Simulation summary

Mn2Fe3Pt3 [Pmm2] was studied in PET-OMat-S (machine-learned potential), where its energy of formation equals -0.12 eV/atom.
Cr3Li2O8Te [R-3m, no. 166] was studied in revTPSS, where its net moment equals 0.57 μB/atom.
MoSi6W2 [Fmmm, no. 69] (under uniaxial strain of +1.5% in the [001] direction) was studied in GGA-PBEsol, where its density of states within about 0.2 eV of the Fermi level equals 0.081 states/eV per atom, its energy relative to the unstrained cell equals 4.326 meV/atom and its uniaxial stress, positive in tension equals 6.784 GPa.
Within PET-OMat-S (machine-learned potential), In4Al2P3As3 [Pmm2] (-1% biaxial strain in the (001) plane) is found to have a volume of 25.6 Å³/atom.
Within r2SCAN meta-GGA, Ga2LaO6Y [P4/mmm, no. 123] is found to have a mean electron mass of 0.56 m_e.
Within PW91, CdZn3S4 [Amm2] is found to have an energy of formation of -0.69 eV/atom.
AlIn3N6Sc2 [Pmm2, no. 25] was studied in GGA-PBEsol, where its lattice constant a equals 3.173 Å, its lattice constant b equals 4.543 Å, its lattice constant c equals 9.552 Å, its density equals 6.578 g/cm³, its mean distance to the nearest neighbour equals 2.200 Å and its shortest distance from Sc to its first shell of neighbours equals 2.154 Å.
Within DFT-LDA, MoTaW2 [F-43m, no. 216] (remark: doubtful: it includes the strain energy of another functional's geometry) is found to have an energy of formation of -0.11 eV/atom.
CdSSeZn [P3m1, no. 156] (external pressure of 6 GPa) was studied in GW (G0W0@PBE), where its theoretical band gap equals 1.73 eV. Measurements on Cd0.5Zn0.5S0.5Se0.5 (wurtzite, P63mc) find a band gap of 2.43 eV (film, 300 K, optical transmission).
I2La [I4/mmm, no. 139] was studied in r2SCAN+D3(BJ), where its density of states within about 0.2 eV of the Fermi level equals 0.375 states/eV per atom and its mean Fermi velocity equals 4.587 10⁵ m/s.
Within DFT-LDA, AlGaInO6Sc [R3, no. 146] (under uniaxial strain of -1% in the [0001] direction) is found to have a mean electron mass of 0.36 m_e.
HfN2Ti [P-6m2, no. 187] (strained +0.75% in shear between [11-20] and [1-100]) was studied in r2SCAN meta-GGA, where its density of states within about 0.2 eV of the Fermi level equals 0.277 states/eV per atom, its energy relative to the unstrained cell equals 0.350 meV/atom and its shear stress equals 1.442 GPa.
Within SevenNet-0 (machine-learned potential), BaNb2O6Sr [Fm-3m, no. 225] is found to have a longitudinal speed of sound in a polycrystal of 6.653 km/s, a transverse speed of sound in a polycrystal of 3.468 km/s and an elastic Debye temperature of 479.2 K.
alpha-NiS [P63/mmc] (-1% biaxial strain in the (0001) plane) was studied in RPBE, where its volume equals 13.5 Å³/atom. Experimentally, unstrained NiS (P63/mmc) has a volume of 13.71 Å³/atom (300 K, diffraction).
Ga4NAs3 [I-42m] was studied in PET-OMat-S (machine-learned potential), where its volume equals 20.0 Å³/atom.
Within r2SCAN+D3(BJ), Mo4S5Se3 [P3m1] (+2% biaxial strain in the (0001) plane) is found to have a volume of 19.4 Å³/atom.
alpha-F2Pb was studied in GGA-PBEsol, where its mean electron mass equals 0.87 m_e.
Within SCAN, TiMo2ReS8 [P-6m2] (+1.5% shear strain between [11-20] and [1-100]) (remark: doubtful) is found to have a density of states within about 0.4 eV of the Fermi level of 0.270 states/eV per atom.
Al3AsSb2 [Imm2, no. 44] was studied in PET-MAD-S 1.6 (machine-learned potential), where its bulk modulus equals 55 GPa.
Hf2InC MAX phase [P63/mmc] was studied in r2SCAN meta-GGA, where its energy of formation equals -0.85 eV/atom.
ClH [I4mm, no. 107] (external pressure of 3 GPa) was studied in GW (G0W0@LDA), where its theoretical band gap equals 7.79 eV.
Within PET-OMat-S+D3(BJ) (machine-learned potential), In4SSe2Te [P3m1, no. 156] is found to have an energy of formation of -0.44 eV/atom.
B6Al2P7As [P3m1] was studied in PET-OMAD-S (machine-learned potential), where its elastic constant C44 equals 65.72 GPa, its Poisson's ratio (Hill average) equals 0.253, its Vickers hardness (empirical estimate) equals 11.20 GPa, its longitudinal speed of sound in a polycrystal equals 8.445 km/s, its transverse speed of sound in a polycrystal equals 4.855 km/s and its elastic Debye temperature equals 673.4 K.
Within GGA-PBEsol, Al2AsSb [R3m, no. 160] (under uniaxial strain of -1.5% in the [0001] direction) is found to have a lowest optical phonon at the zone centre (negative if imaginary) of 54.04 cm⁻¹.